compound & symmetry & system & method & remark & theoretical bandgap [eV] & measured \\
\hline
Mo2Se3S & P3m1, no. 156 & - & HSE06 & - & 1.2 & - \\
HgCdO2 & C2/m, no. 12 & - & r2SCANh & - & 1.8 & - \\
Li2CoGa8 & P4/mmm, no. 123 & - & r2SCAN & - & 0.0 & - \\
Ba2RhAg & P63/mmc, no. 194 & - & vdW-DF3-opt2 & - & 0.0 & - \\
tin(II) oxide (SnO) & Cmcm, no. 63 & - & HSE06 & - & 1.8 & SnO (P4/nmm): band gap = 0.7 eV (indirect, approximate) \\
Sr4Ta6O19 & I23, no. 197 & - & HSE06 & - & 3.8 & - \\
Hf2ZrN4 & Pnma, no. 62 & - & HSE06 & - & 0.6 & - \\
BaSi6ON8 & Imm2, no. 44 & - & HSE06 & - & 5.7 & - \\
Ac2SnTe & I41/amd, no. 141 & - & HSE06 & - & 0.0 & - \\
Li2ZnSiSe4 & I-42m, no. 121 & - & HSE06 & - & 2.9 & - \\
LiPt7 & Fm-3m & - & r2SCAN & - & 0.0 & - \\
SrSn(PO4)2 & C2/c, no. 15 & - & HSE06 & - & 5.8 & SrSn(PO4)2 (phase not stated): optical gap = 3.76 eV (UV absorption edge, UV-Vis absorption) \\
RbAgPS3 & P21/c, no. 14 & - & HSE06 & - & 3.3 & - \\
strontium monoaluminate (SrAl2O4) & P21/m, no. 11 & - & HSE06 & - & 6.4 & SrAl2O4 (P21): band gap = 6.5 eV \\
zircon-type lutetium(III) phosphate & I41/amd, no. 141 & - & HSEsol & - & 8.1 & optical gap = 8.6 eV (host exciton creation energy) \\
AgZn2InTe4 & I-4, no. 82 & - & G0W0 with spin-orbit coupling & - & 1.2 & - \\
mercuric molybdate (HgMoO4) & C2/c, no. 15 & - & HSE06 & - & 3.6 & - \\
HgGa4As4S & R3m, no. 160 & - & DD-RSH-CAM with spin-orbit coupling & - & 1.1 & - \\
Li2Ti4O9 & P-3c1 & - & HSE06 & - & 4.6 & - \\
Dy2(CN2)NCl & Cmmm, no. 65 & - & HSE06 & 4f levels left out & 2.9 & - \\
Ti2Si2O7 & C2/m & no spin & r2SCANh & - & 1.5 & - \\
dinickel germanide (Ni2Ge) & Pnma, no. 62 & - & r2SCAN & - & 0.0 & - \\
PaRu2 & Cmmm, no. 65 & - & r2SCAN & - & 0.0 & - \\
Zn4TeS3 & P-43m, no. 215 & - & DD-r2SCANH with spin-orbit coupling & - & 2.6 & - \\
lithium calcium orthosilicate (Li2CaSiO4) & I-42m, no. 121 & - & HSE06 & - & 7.2 & - \\
wurtz-stannite Li2CdGeO4 & - & - & HSE06 & - & 4.2 & - \\
Ca3Nb2O8 & I41/a & - & HSE06 & - & 5.2 & - \\
AsTeSe & C2/m & - & r2SCAN+rVV10 & - & 0.0 & - \\
NaBiO2 & C2/c, no. 15 & - & HSE06 & - & 2.0 & - \\
Ti4Mn3Rh & Pmmm, no. 47 & - & r2SCAN & - & 0.0 & - \\
BaTe3 & P-421m & - & HSE06 & - & 1.5 & - \\
MgZn7O8 & P3m1, no. 156 & - & DD-RSH-CAM with spin-orbit coupling & - & 4.4 & - \\